Computed values

BaSr2O3 (Immm) was studied in r2SCAN+rVV10, where its volume equals 18 Å3/atom.

CdZn<sub>3</sub>Hg<sub>2</sub>Se<sub>6</sub> (P1) was studied in DFT-r2SCAN, where its volume equals 26 Å3/atom.

CrAu3 (Pm-3m) was studied in DFT-r2SCAN, where its volume equals 17 Å3/atom.

In the lab, KHF2 (I4/mcm) shows a volume of 13.68 Å³/atom (diffraction). potassium hydrogen difluoride (R-3m) was studied in DFT-r2SCAN, where its volume equals 17 Å3/atom.

As measured, TiO2 (P42/mnm) has a volume of 10.41 Å³/atom (diffraction). Within DFT-r2SCAN, titanium dioxide(B) is found to have a volume of 12 Å3/atom.

Within DFT (LDA), Co<sub>2</sub>NiSiGe (P-6m2) (at 12 GPa) is found to have a volume of 11 Å3/atom.

Al<sub>3</sub>InSbAs<sub>3</sub> (P3m1) was studied in DFT-r2SCAN, where its volume equals 26 Å3/atom.

CoNb<sub>2</sub>Ta<sub>2</sub> (I4/mmm) was studied in DFT-HSE06, where its volume equals 16 Å3/atom.